Calculated properties

## BaLi5 [P6/mmm]
LDA results
single-crystal elastic constant C33: 18.20 GPa
single-crystal elastic constant C44: 3.15 GPa
polycrystalline Poisson's ratio ν (Hill average): 0.358
isotropic aggregate VP: 3.261 km/s
S-wave velocity of the polycrystalline material: 1.532 km/s
θD from the mean sound velocity: 171.8 K

## Ti2WRu3 [P4/mmm]
PBEsol results
single-crystal elastic constant C33: 389.0 GPa
single-crystal elastic constant C44: 114.2 GPa
polarization-averaged intraband plasma energy: 4.885 eV
ab-plane unscreened plasma frequency: 5.266 eV
ħω_p,c: 4.015 eV
directionally averaged resistivity–mean free path product: 9.888 10⁻¹⁶ Ω m²

## rutile SnO2, (001) in-plane biaxial strain of -1%
PBEsol results
single-crystal elastic constant C33: 407.8 GPa
single-crystal elastic constant C44: 93.70 GPa
strain energy: 2.452 meV/atom
mean in-plane normal stress in the tension-positive convention: -2.928 GPa
polycrystalline Poisson's ratio ν (Hill average): 0.311
experiment: unstrained SnO2 (P42/mnm): C33 449.6 GPa (single crystal); unstrained SnO2 (cassiterite (rutile structure), P42/mnm): C44 103.1 GPa (298 K); unstrained SnO2 (rutile, P42/mnm): Poisson's ratio 0.294 (298 K, Hill average from single-crystal constants, ultrasonic pulse)

## SrLiP [P63/mmc]
PBEsol results
single-crystal elastic constant C33: 73.47 GPa
single-crystal elastic constant C44: 40.72 GPa
polycrystalline Poisson's ratio ν (Hill average): 0.178
isotropic aggregate VP: 5.579 km/s
S-wave velocity of the polycrystalline material: 3.491 km/s
θD from the mean sound velocity: 411.3 K

## InGaN2 [R-3m], +3% uniaxial strain along [0001]
PBEsol results
single-crystal elastic constant C33: 397.2 GPa
single-crystal elastic constant C44: 91.09 GPa
strain energy: 11.04 meV/atom
uniaxial stress (+ tensile, − compressive): 11.25 GPa
polycrystalline Poisson's ratio ν (Hill average): 0.297
isotropic aggregate VP: 6.136 km/s

## GaBP2 [P3m1]
PBEsol results
single-crystal elastic constant C33: 310.4 GPa
single-crystal elastic constant C44: 66.23 GPa
polycrystalline Poisson's ratio ν (Hill average): 0.206
hardness (Vickers, empirical estimate): 12.32 GPa
isotropic aggregate VP: 7.617 km/s
S-wave velocity of the polycrystalline material: 4.634 km/s

## HfTi2N3 [I4/mmm]
PBEsol results
single-crystal elastic constant C33: 571.4 GPa
single-crystal elastic constant C44: 146.1 GPa
polarization-averaged intraband plasma energy: 6.709 eV
ab-plane unscreened plasma frequency: 7.771 eV
ħω_p,c: 3.777 eV
directionally averaged resistivity–mean free path product: 7.893 10⁻¹⁶ Ω m²

## delafossite CuAlO2 [R-3m]
PBEsol results
single-crystal elastic constant C33: 580.8 GPa
single-crystal elastic constant C44: 37.95 GPa
polycrystalline Poisson's ratio ν (Hill average): 0.304
isotropic aggregate VP: 7.547 km/s
S-wave velocity of the polycrystalline material: 4.007 km/s
θD from the mean sound velocity: 620.3 K

## WMoGe2Si2 [P4mm]
r2SCAN results
single-crystal elastic constant C33: 462.6 GPa
single-crystal elastic constant C44: 189.9 GPa
polarization-averaged intraband plasma energy: 2.337 eV
ab-plane unscreened plasma frequency: 2.212 eV
ħω_p,c: 2.570 eV
directionally averaged resistivity–mean free path product: 59.62 10⁻¹⁶ Ω m²

## InAl2As3 [P3m1]
PBEsol results
single-crystal elastic constant C33: 128.0 GPa
single-crystal elastic constant C44: 30.09 GPa
polycrystalline Poisson's ratio ν (Hill average): 0.278
hardness (Vickers, empirical estimate): 5.189 GPa
isotropic aggregate VP: 5.027 km/s
S-wave velocity of the polycrystalline material: 2.786 km/s

## CaPd2Si2 [I4/mmm]
PBEsol results
single-crystal elastic constant C33: 193.8 GPa
single-crystal elastic constant C44: 55.60 GPa
polycrystalline Poisson's ratio ν (Hill average): 0.325
isotropic aggregate VP: 5.463 km/s
S-wave velocity of the polycrystalline material: 2.779 km/s
θD from the mean sound velocity: 360.1 K

## BaGaSnH [P3m1]
PBEsol results
single-crystal elastic constant C33: 49.48 GPa
single-crystal elastic constant C44: 34.51 GPa
polycrystalline Poisson's ratio ν (Hill average): 0.194
isotropic aggregate VP: 3.817 km/s
S-wave velocity of the polycrystalline material: 2.353 km/s
θD from the mean sound velocity: 270.8 K

## wurtzite ZnS [P63mc], 4 GPa
PBEsol results
single-crystal elastic constant C33: 171.4 GPa
single-crystal elastic constant C44: 27.22 GPa
polycrystalline Poisson's ratio ν (Hill average): 0.346
isotropic aggregate VP: 5.646 km/s
S-wave velocity of the polycrystalline material: 2.736 km/s
θD from the mean sound velocity: 347.2 K
experiment: ZnS (F-43m) at ambient pressure: longitudinal speed of sound 5.398 km/s (295 K, Voigt-Reuss-Hill average of measured elastic constants); ZnS (P63mc) at ambient pressure: C33 140.8 GPa, C44 29 GPa (single crystal, ultrasonic), Poisson's ratio 0.31 (single crystal); ZnS (cubic, F-43m) at ambient pressure: Debye temperature 315 K (300 K); ZnS (sphalerite, F-43m) at ambient pressure: transverse speed of sound 2.56 km/s

## VTaNbC3 [I4mm]
PBEsol results
single-crystal elastic constant C33: 656.9 GPa
single-crystal elastic constant C44: 174.6 GPa
polycrystalline Poisson's ratio ν (Hill average): 0.224
isotropic aggregate VP: 7.947 km/s
S-wave velocity of the polycrystalline material: 4.740 km/s
θD from the mean sound velocity: 716.1 K

## TaWMoN3 [P3m1]
r2SCAN results
single-crystal elastic constant C33: 720.6 GPa
single-crystal elastic constant C44: 126.7 GPa
polarization-averaged intraband plasma energy: 5.352 eV
ab-plane unscreened plasma frequency: 5.721 eV
ħω_p,c: 4.525 eV
directionally averaged resistivity–mean free path product: 8.918 10⁻¹⁶ Ω m²

## ZnO, 8 GPa
PBEsol results
single-crystal elastic constant C33: 241.1 GPa
single-crystal elastic constant C44: 29.15 GPa
polycrystalline Poisson's ratio ν (Hill average): 0.416
isotropic aggregate VP: 6.114 km/s
S-wave velocity of the polycrystalline material: 2.316 km/s
θD from the mean sound velocity: 349.4 K
experiment: ZnO (P63mc) at ambient pressure: C33 211 GPa, transverse speed of sound 2.84 km/s (293 K); ZnO (hexagonal, P63mc) at ambient pressure: C44 42.47 GPa (single crystal, 298 K); ZnO (wurtzite, P63mc) at ambient pressure: Debye temperature 419.1 K (298 K, from elastic constants, Hill average of single-crystal elastic constants, ultrasonic pulse); ZnO (zincite, P63mc) at ambient pressure: Poisson's ratio 0.357 (polycrystal, 298 K, 99% dense, ultrasonic interferometry), longitudinal speed of sound 6.4 km/s

## MgGeP2 [I-42d]
PBEsol results
single-crystal elastic constant C33: 78.54 GPa
single-crystal elastic constant C44: 44.75 GPa
polycrystalline Poisson's ratio ν (Hill average): 0.308
isotropic aggregate VP: 6.024 km/s
S-wave velocity of the polycrystalline material: 3.174 km/s
θD from the mean sound velocity: 377.6 K

## cristobalite-type BAsO4 [I-4], +1.5% biaxial strain in the (001) plane
PBEsol results
single-crystal elastic constant C33: 97.32 GPa
single-crystal elastic constant C44: 46.86 GPa
strain energy: 0.891 meV/atom
mean in-plane normal stress in the tension-positive convention: 0.975 GPa
polycrystalline Poisson's ratio ν (Hill average): 0.179
isotropic aggregate VP: 5.440 km/s

## Nb3CN2 [I4/mmm]
PBEsol results
single-crystal elastic constant C33: 703.4 GPa
single-crystal elastic constant C44: 113.1 GPa
polarization-averaged intraband plasma energy: 8.729 eV
ab-plane unscreened plasma frequency: 9.318 eV
ħω_p,c: 7.413 eV
directionally averaged resistivity–mean free path product: 5.543 10⁻¹⁶ Ω m²

## ordered Ga0.5Al0.5N [R-3m]
PBEsol results
single-crystal elastic constant C33: 588.4 GPa
single-crystal elastic constant C44: 146.3 GPa
polycrystalline Poisson's ratio ν (Hill average): 0.211
isotropic aggregate VP: 9.104 km/s
S-wave velocity of the polycrystalline material: 5.508 km/s
θD from the mean sound velocity: 876.3 K

## InBNSb [R3m]
PBEsol results
single-crystal elastic constant C33: 218.3 GPa
single-crystal elastic constant C44: 32.01 GPa
polarization-averaged intraband plasma energy: 2.308 eV
directionally averaged resistivity–mean free path product: 49.74 10⁻¹⁶ Ω m²
ab-plane ρ × λ: 40.91 10⁻¹⁶ Ω m²
polycrystalline Poisson's ratio ν (Hill average): 0.284

## W3Nb2 [I4/mmm]
r2SCAN results
single-crystal elastic constant C33: 415.1 GPa
single-crystal elastic constant C44: 88.94 GPa
polarization-averaged intraband plasma energy: 7.069 eV
ab-plane unscreened plasma frequency: 7.350 eV
ħω_p,c: 6.471 eV
directionally averaged resistivity–mean free path product: 8.653 10⁻¹⁶ Ω m²

## HfTi2NbN4 [P-6m2]
PBEsol results
single-crystal elastic constant C33: 610.8 GPa
single-crystal elastic constant C44: 114.6 GPa
polycrystalline Poisson's ratio ν (Hill average): 0.269
isotropic aggregate VP: 7.688 km/s
S-wave velocity of the polycrystalline material: 4.322 km/s
θD from the mean sound velocity: 661.4 K

## Hf2TiNbN4 [I-4m2]
PBEsol results
single-crystal elastic constant C33: 649.0 GPa
single-crystal elastic constant C44: 121.9 GPa
polycrystalline Poisson's ratio ν (Hill average): 0.260
isotropic aggregate VP: 6.961 km/s
S-wave velocity of the polycrystalline material: 3.962 km/s
θD from the mean sound velocity: 594.7 K

## AlB2-type LuB2 [P6/mmm]
PBEsol results
single-crystal elastic constant C33: 361.2 GPa
single-crystal elastic constant C44: 189.6 GPa
polycrystalline Poisson's ratio ν (Hill average): 0.131
isotropic aggregate VP: 6.590 km/s
S-wave velocity of the polycrystalline material: 4.293 km/s
θD from the mean sound velocity: 631.6 K

## Zr2TaC2N [P-3m1]
PBEsol results
single-crystal elastic constant C33: 491.7 GPa
single-crystal elastic constant C44: 218.3 GPa
polycrystalline Poisson's ratio ν (Hill average): 0.223
isotropic aggregate VP: 7.532 km/s
S-wave velocity of the polycrystalline material: 4.498 km/s
θD from the mean sound velocity: 651.0 K

## hexagonal La2O3 [P-3m1], 8 GPa
PBEsol results
single-crystal elastic constant C33: 153.2 GPa
single-crystal elastic constant C44: 82.67 GPa
polycrystalline Poisson's ratio ν (Hill average): 0.340
isotropic aggregate VP: 5.642 km/s
S-wave velocity of the polycrystalline material: 2.779 km/s
θD from the mean sound velocity: 376.2 K
experiment: La2O3 (P-3m1) at ambient pressure: Debye temperature 433 K

## O3-NaRhO2
PBEsol results
single-crystal elastic constant C33: 162.1 GPa
single-crystal elastic constant C44: 56.59 GPa
polycrystalline Poisson's ratio ν (Hill average): 0.269
isotropic aggregate VP: 6.020 km/s
S-wave velocity of the polycrystalline material: 3.382 km/s
θD from the mean sound velocity: 508.4 K

## dolomite CaMgC2O6 [R-3], 8 GPa
PBEsol results
single-crystal elastic constant C33: 141.2 GPa
single-crystal elastic constant C44: 51.32 GPa
polycrystalline Poisson's ratio ν (Hill average): 0.328
isotropic aggregate VP: 8.072 km/s
S-wave velocity of the polycrystalline material: 4.083 km/s
θD from the mean sound velocity: 635.4 K
experiment: CaMgC2O6 (R-3) at ambient pressure: C44 39.8 GPa (ultrasonic), Debye temperature 602.5 K (single crystal, 298 K, from elastic constants, Hill average from single-crystal elastic constants, ultrasonic pulse); CaMgC2O6 (dolomite, R-3) at ambient pressure: C33 113 GPa (298 K), Poisson's ratio 0.3 (isotropic polycrystal average), longitudinal speed of sound 7.34 km/s, transverse speed of sound 4.12 km/s

## ordered In0.5Sc0.5N [P3m1]
PBEsol results
single-crystal elastic constant C33: 157.6 GPa
single-crystal elastic constant C44: 48.32 GPa
polycrystalline Poisson's ratio ν (Hill average): 0.349
isotropic aggregate VP: 6.181 km/s
S-wave velocity of the polycrystalline material: 2.980 km/s
θD from the mean sound velocity: 406.3 K

## AlPSe4 [I-4]
PBEsol results
single-crystal elastic constant C33: 35.17 GPa
single-crystal elastic constant C44: 23.49 GPa
polycrystalline Poisson's ratio ν (Hill average): 0.234
isotropic aggregate VP: 3.132 km/s
S-wave velocity of the polycrystalline material: 1.847 km/s
θD from the mean sound velocity: 207.2 K

## MgGeO3 [R-3c]
PBEsol results
single-crystal elastic constant C33: 139.1 GPa
single-crystal elastic constant C44: 46.02 GPa
polycrystalline Poisson's ratio ν (Hill average): 0.279
isotropic aggregate VP: 6.354 km/s
S-wave velocity of the polycrystalline material: 3.515 km/s
θD from the mean sound velocity: 526.9 K
experiment: MgGeO3 (ilmenite structure, R-3): longitudinal speed of sound 7.97 km/s (polycrystal), transverse speed of sound 4.21 km/s (polycrystal)